Calculated properties

crystal & symmetry & case & experiment & method & remark & ΔE$_{f}$ [eV/atom] \\
\hline
Ga$_{2}$AlAsSb$_{2}$ & P3m1, No. 156 & - & - & PBEsol & - & -0.2 \\
In$_{2}$PSb & R3m, No. 160 & - & - & PBE & - & -0.1 \\
Ge2SnN4 & R3m & - & - & r2SCAN & doubtful: it includes the strain energy of another functional's geometry & 0.1 \\
gallium aluminum oxide GaAlO$_{3}$ & R$\bar{3}$, No. 148 & - & - & r²SCAN+rVV10 & doubtful: it includes the strain energy of another functional's geometry & -2.8 \\
tin tungsten oxide SnWO$_{5}$ & Pmc2$_{1}$, No. 26 & - & - & LDA & - & -2.1 \\
Ba2Ca5 & C2/m & - & - & LDA & doubtful: it includes the strain energy of another functional's geometry & 0.1 \\
B2 MgLa & Pm-3m & - & formation enthalpy -5.7 kcal/mol (298 K) & MACE-MPA-0 (machine-learned potential) & - & -0.1 \\
anti-rutile Ti$_{2}$N & - & - & formation enthalpy -397.4 kJ/mol (handbook value quoted as experimental) & PET-OMAD-S (machine-learned potential) & - & -1.5 \\
Ga$_{3}$Al$_{3}$As$_{2}$P$_{4}$ & Cm, No. 8 & - & - & PBE+D3(BJ) & doubtful: it includes the strain energy of another functional's geometry & -0.4 \\
BiSbSeTe$_{2}$ & - & two-dimensional crystal & - & PET-OMAD-S (machine-learned potential) & - & -0.2 \\
cadmium copper aluminum oxide CdCuAl$_{4}$O$_{8}$ & F$\bar{4}$3m, No. 216 & - & - & LDA & doubtful: it includes the strain energy of another functional's geometry & -2.6 \\
Ge$_{2}$SSe & P2$_{1}$/m, No. 11 & - & - & r²SCAN+rVV10 & - & -0.3 \\
Zn4SeO3 & Amm2 & - & - & PBE & - & -1.1 \\
YScTaNbO8 & P2 & - & - & SevenNet-0+D3(BJ) (machine-learned potential) & - & -3.2 \\
platinum cobalt silicide Pt$_{3}$CoSi$_{4}$ & P2$_{1}$/m, No. 11 & - & - & PBE & doubtful: it includes the strain energy of another functional's geometry & -0.6 \\
GaAl4P5 & R3m & - & - & PBE & - & -0.6 \\
Cd$_{2}$Zn$_{2}$Te$_{3}$Se & R3m, No. 160 & - & - & MACE-MPA-0+D3(BJ) (machine-learned potential) & - & -0.4 \\
Cr$_{2}$Si$_{2}$TeS$_{5}$ & - & two-dimensional crystal & - & rSCAN & not the ground state; doubtful: it includes the strain energy of another functional's geometry & -0.7 \\
aluminum indium gallium arsenide Al$_{3}$InGaAs$_{5}$ & Pm, No. 6 & - & - & PET-OMAD-S+D3(BJ) (machine-learned potential) & - & -0.3 \\
SnSi$_{5}$Ge$_{6}$ & Pm, No. 6 & - & - & PET-MAD-S 1.6 (machine-learned potential) & - & 0.0 \\
cobalt gold silicide CoAuSi$_{4}$ & R$\bar{3}$m, No. 166 & - & - & LDA & doubtful: it includes the strain energy of another functional's geometry & -0.2 \\
Li$_{2}$SeS & P6$_{3}$mc, No. 186 & - & - & PET-OMat-S (machine-learned potential) & - & -0.9 \\
HfSnSiGeO$_{8}$ & Cm, No. 8 & - & - & PBE & - & -2.2 \\
Sn$_{2}$SSe & Pmc2$_{1}$, No. 26 & - & - & PBE & doubtful: it includes the strain energy of another functional's geometry & -0.4 \\
La$_{4}$N$_{3}$F$_{3}$ & P2/m, No. 10 & - & - & PET-MAD-S 1.6 (machine-learned potential) & - & -2.8 \\
CdGeSn4S3Se3 & P2/m & - & - & SCAN & doubtful: it includes the strain energy of another functional's geometry & -0.4 \\
BaSr2Sn3O9 & P-3m1 & - & - & PBE & - & -2.2 \\
palladium nickel silicide PdNi$_{3}$Si$_{4}$ & Pm, No. 6 & - & - & vdW-DF-cx & doubtful: it includes the strain energy of another functional's geometry & -0.5 \\
Au-Sn compound AuSn$_{2}$ & Pbca, No. 61 & - & formation enthalpy -10.14 kcal/mol (298.15 K) & PBE & - & -0.1 \\
Ga$_{3}$AlAs$_{3}$Sb & P3m1, No. 156 & - & - & PBE+D4 & doubtful: it includes the strain energy of another functional's geometry & -0.2 \\
GaSc$_{2}$SbSeTe$_{5}$ & Pm, No. 6 & - & - & PBE+SOC & doubtful: it includes the strain energy of another functional's geometry & -0.7 \\
magnesium zinc telluride MgZn$_{4}$Te$_{5}$ & R3m, No. 160 & - & - & PET-OMat-S (machine-learned potential) & - & -0.5 \\